C₆H₁₁F₆N₂P [P2₁/c, No. 14], under 2 GPa
functional: r²SCAN+D3(BJ)
remark: doubtful: two programs disagree under rVV10
lattice constant b: 8.188 Å
change in volume: -10.28 %
lab value: C6H11F6N2P (P21/c): a = 8.757, b = 9.343, c = 13.701 Å (single crystal, 295 K, single-crystal X-ray diffraction, on the paper's own axes)

RbSeO₂F [P2₁/m, No. 11], biaxially strained by +1.6% in the (001) plane
functional: r²SCAN+rVV10
theoretical smallest direct gap: 4.168 eV

NbMo₃SSe₇ [P3m1, No. 156], biaxially strained by -1.6% in the (0001) plane
functional: r²SCAN+rVV10
volume: 20.2 Å³ per atom

alpha-CW2 [P-3m1]
functional: MS0
density of states within about 0.2 eV of the Fermi level: 0.448 states/eV per atom
mean Fermi velocity: 7.161 10⁵ m/s

silver dicyanamide (AgC₂N₃) [Pnma, No. 62]
functional: DFT (r2SCAN)
hole mass (harmonic mean over directions): 1.223 m_e

rhombohedral Se [R-3], at 3 GPa
functional: HSE06+D3
lattice constant c: 4.189 Å
density: 5.440 g/cm³
change in volume: -18.66 %
lab value: Se (rhombohedral Se6 (cyclohexaselenium), R-3) at ambient pressure: density 4.71 g/cm³ (293 K, X-ray density, X-ray diffraction); Se (rhombohedral, R-3) at ambient pressure: c = 4.47 Å (X-ray diffraction)

Cd₂Hg₃ZnS₆ [Cm, No. 8], under 2 GPa
functional: DFT (r2SCAN)
longest distance from Cd to its first shell of neighbours: 2.545 Å
change in volume: -3.000 %

V₂MoGe₆ [C222, No. 21]
functional: r²SCAN+D3(BJ)
volume: 14.4 Å³ per atom